PBE predicts that tetragonal SnCO4 (space group I-4) has an enthalpy of formation of -1.20 eV per atom.

PBE+D3(BJ) predicts that cubic Ag2CdPb (space group F-43m) has an enthalpy of formation of 0.13 eV per atom.

PBEsol predicts that In2Si2O7 (space group Fd-3m) (at 6 GPa) has a unit-cell parameter a of 9.382 Å, a mass density of 6.399 g/cm3 and a mean nearest-neighbour distance of 1.855 Å. Measurements on In2Si2O7 (C2/m) at ambient pressure find a density of 5112 kg/m³. Measurements on In2Si2O7 (Fd-3m) at ambient pressure find a = 9.413 Å (powder, X-ray diffraction).

HSE03 predicts that Cd5S3SeTe (space group Imm2) has a computed min. direct gap of 1.194 eV.

rigid-ion Morse (force field) predicts that tetragonal BaSrTi2O6 (space group P4/mmm) ([110] axis strained uniaxially by -0.8%) has a strain energy per atom of 0.610 meV atom⁻¹ and a σ (uniaxial, tension positive) of -1.989 GPa.

PBE gives infinite-layer SrFeO2 (FM state) a total magnetic moment per atom of 0.80 μB per atom.

LDA predicts that rhombohedral ordered NaCl0.8Br0.2 (space group R-3m) (under biaxial strain of -1.2% in the (0001) plane) has a m_h* (harmonic average over directions) of 1.033 m0, a strain energy per atom of 0.980 meV atom⁻¹ and a mean in-plane stress (negative in compression) of -0.623 GPa.

r2SCAN gives rhombohedral Li8MnO6 (space group R-3) (pressurized to 2.5 GPa) a highest spin moment of any atom of 2.847 μB.